Computed values

We ran r2SCAN+U on olivine ferric orthophosphate and found that its atomic volume is 11.5 Å³/atom. Measurements on it find a volume of 11.32 Å³/atom (diffraction).
When W2MoS6 (P-6m2) is calculated with r2SCAN+rVV10, the atomic volume is 18.7 Å³/atom.
When Rb2PbCr2O8 (R-3m) is calculated with r²SCAN, the atomic volume is 16.1 Å³/atom.
We ran r²SCAN on BaPd(SO4)2 (C2/m) and found that its atomic volume is 15.7 Å³/atom.
When K2Sn2Se5 (C2/c) is calculated with r2SCAN+rVV10, the atomic volume is 29.6 Å³/atom.
We ran r2SCAN+rVV10 on Ba5P2OS (Cmc21) and found that its atomic volume is 31.2 Å³/atom.
When AgIn3Se5 (P1) is calculated with r2SCAN+rVV10, the atomic volume is 27.9 Å³/atom.
When ferruccite (sodium borofluoride) is calculated with r²SCAN, the atomic volume is 11.6 Å³/atom. Experiment gives it a volume of 12.11 Å³/atom (diffraction).
When Ti3SnO8 (P2) is calculated with r²SCAN, the atomic volume is 10.7 Å³/atom.
We ran r2SCAN+rVV10 on Ag2InGaTe4 (I-42m) and found that its atomic volume is 31.7 Å³/atom.
We ran r2SCAN+U on CsFe3(SeO3)2F6 (P-3m1) and found that its atomic volume is 15.3 Å³/atom.
When γ-lithium iron dioxide is calculated with r2SCAN+U, the atomic volume is 8.9 Å³/atom.
When potassium strontium fluorocarbonate (P-6m2) is calculated with r²SCAN, the atomic volume is 16.0 Å³/atom. Measurements on it find a volume of 16.07 Å³/atom (293 K, diffraction).
We ran r²SCAN on lithium monophosphide (P2_1/c) and found that its atomic volume is 15.7 Å³/atom. Measurements on it find a volume of 15.58 Å³/atom (diffraction).
When Sn(SO4)2·2H2O (P21/c) is calculated with r2SCAN+rVV10, the atomic volume is 10.5 Å³/atom. Experimentally, Sn(SO4)2·2H2O (P21/c) has a volume of 10.86 Å³/atom (293 K, diffraction).
We ran r2SCAN+U on BaMn3(P2O7)2 (P2_1/c) and found that its atomic volume is 12.7 Å³/atom. Experimentally, it has a volume of 12.66 Å³/atom (293 K, diffraction).